Simulation summary

1. Bi2ScAlO6 [R3], +1.5% biaxial strain in the (0001) plane, other dimensions held: HSE06+BSE refractive index at 589 nm with excitons 2.551
2. rhombohedral Pt5Pd3 [R-3m]: PET-MAD-S 1.6 (machine-learned potential) formation energy -0.06 eV per atom
3. orthorhombic CsKZnSiTe4 [I222]: mBJ hole mass (harmonic mean over directions) 0.704 m_e
4. In5Al3P8 [Cm], on the lattice of In5Al3As8: r2SCAN+SOC calculated smallest direct gap 1.169 eV
5. tetragonal Ru2Al3 [I4/mmm], applied [100]–[001] shear of +2.25%: DFT-r2SCAN density of states within about 0.2 eV of the Fermi level 0.244 states/eV per atom, energy relative to the unstrained cell 2.718 meV/atom, shear stress 2.838 GPa
6. monoclinic MnCo4Pd [P2/m]: DFT-r2SCAN volume 12.2 Å³ per atom
7. Cr3Si-type Nb3Sb: DFT-HSE06 volume 18.1 Å³ per atom [experimental value: volume 18.19 Å³/atom (diffraction)]
8. tetragonal Sr3CaNi4C4 [I-42m]: DFT-r2SCAN density of states within about 0.4 eV of the Fermi level 0.418 states/eV per atom, highest zone-centre vibration of the computed cell 774.5 cm⁻¹, energy of mixing from CaNiC and SrNiC in the P42/mmc structure 5.421 meV/atom
9. MgCdO2 [R-3m], +2.4% biaxial strain in the (0001) plane: DFT-r2SCAN lattice constant a 3.216 Å, lattice constant c 15.50 Å, density 6.056 g/cm³, mean distance to the nearest neighbour 2.219 Å, shortest distance from Cd to its first shell of neighbours 2.359 Å, longest distance from Cd to its first shell of neighbours 2.359 Å
10. tetragonal gallium(III) arsenide [P42/mnm], (001) biaxial strain, ε = +3.6%: DFT-HSE06 volume 25.6 Å³ per atom [experimental value: unstrained GaAs (F-43m): volume 22.59 Å³/atom (diffraction)]
11. trigonal barium metatantalate [P-31m]: TPSS formation energy -3.02 eV per atom
12. Ba4Sn3GeO12 [P1]: DFT-HSE06 volume 18.4 Å³ per atom